| crystal | space group | system | functional | remark | result | measured |
|---|---|---|---|---|---|---|
| tetragonal BeCu2Br4 | I-42m | - | GFN1-xTB (tight binding) | - | incompressibility 26 GPa | - |
| Nb4Ag3 | P6/mmm | - | r²SCAN | - | crystallographic density D_x 9.308 g/cm3; avg. NN distance r_NN 2.656 Å; cell parameter a 5.245 Å; c-axis lattice parameter 5.206 Å; mean Ag-site bond distance (CN = 4) 2.622 Å | - |
| monoclinic Ba2SrCu6Ga3 | C2/m | - | r²SCAN | - | Γ-point frequency of the computational cell's topmost phonon branch 222.6 cm-1; excess enthalpy over a mechanical mixture of R-3m BaCu2Ga and R-3m SrCu2Ga 3.371 meV per atom | - |
| monoclinic Fr2Li3I5 | C2/m | - | r²SCAN | - | m_e* 0.32 mₑ | - |
| In3TiAl2Sb6 | Pmm2 | - | N12 | - | formation energy from the elements 0.06 eV per atom | - |
| InGa2Al3P6 | P3m1 | - | r²SCAN | - | m_e* 0.31 mₑ | - |
| trigonal CaZn2P2 | P-3m1 | +1.5% uniaxial strain along [11-20] | r²SCAN | - | V/N 19.2 Å^3/atom | unstrained CaZn2P2 (P-3m1): volume = 19.31 Å³/atom (diffraction) |
| orthorhombic GeTa3C3Sn | Amm2 | - | BEEF-vdW | - | V/N 17.3 Å^3/atom | - |
| tetragonal PdNi2Al3 | P4/mmm | - | OFR2 | - | V/N 12.5 Å^3/atom | - |
| rhombohedral V4Mo | R-3m | at 16 GPa | r²SCAN | without LO-TO splitting | highest phonon wavenumber at q = 0 (without LO–TO splitting) 296 cm-1 | - |
| Sr2Ca2Mg2AsP3 | Cm | - | MACE-MPA-0 (machine-learned potential) | - | V/N 25.1 Å^3/atom | - |
| tetragonal RuAu | P4/nmm | - | HSE06 | without LO-TO splitting | highest phonon wavenumber at q = 0 (without LO–TO splitting) 268 cm-1 | - |